Computed values

GGA-PBE predicts that a 2D sheet of HfSSe has an electron affinity χ of 4.99 eV.
PET-OMat-S (machine-learned potential) predicts that WNiP2 (space group P-3m1) (remark: without LO-TO splitting) has an ω_max(Γ) of 384 1/cm.
LAK predicts that rutile SnO2 (space group P42/mnm, tetragonal) (under biaxial strain of +3.6% in the (001) plane) has an atomic volume of 12.9 Å³ per atom. In the lab, unstrained SnO2 (P42/mnm) shows a volume of 11.92 Å³/atom (diffraction).
GGA-PBEsol predicts that Li2GeWS6 (space group R3, rhombohedral) has a heat of formation of -0.62 eV atom⁻¹.
r²SCAN gives the scandium aluminum nitride Sc3AlN4 (space group Pmmm, orthorhombic) (remark: without LO-TO splitting) an ω_max(Γ) of 699 1/cm.
HSE06@PBE gives CSi3O8 (space group C2/m, monoclinic) a computed VBM–CBM gap of 5.15 eV.
mBJ gives anhydrite (CaSO4) (ε_[100] = -0.8%, uniaxial) an effective mass of electrons of 2.53 m_e.
PET-OMat-S+D3(BJ) (machine-learned potential) predicts that MgHgCl2Br2 (space group Cm, monoclinic) (remark: without LO-TO splitting) has an ω_max(Γ) of 272 1/cm.
r²SCAN gives Sn3Ge5 (space group Cm) (+2.25% shear strain between [010] and [100]) an average nearest-neighbor distance of 2.559 angstrom, a distance from tin to the closest atom in its first coordination shell of 2.596 angstrom and a d_max from Sn to its first coordination shell of 2.736 angstrom.
optB88-vdW gives Mg3ZnO4 (space group P4/mmm) an atomic volume of 9.7 Å³ per atom.
SevenNet-l3i5+D3(BJ) (machine-learned potential) gives the scandium lutetium oxide ScLuO3 (space group P3m1, trigonal) ((0001) biaxial strain, ε∥ = +2.4%, ε⊥ = 0) a strain energy per atom of 17.61 meV atom⁻¹ and a direction-averaged in-plane stress σip (positive for tension) of 9.463 GPa.
r²SCAN gives CaVAsO6 (space group Cm, monoclinic) (under biaxial strain of +1% in the (001) plane) (remark: doubtful) a hole effective mass (harmonic mean over directions) of 7.393 m_e.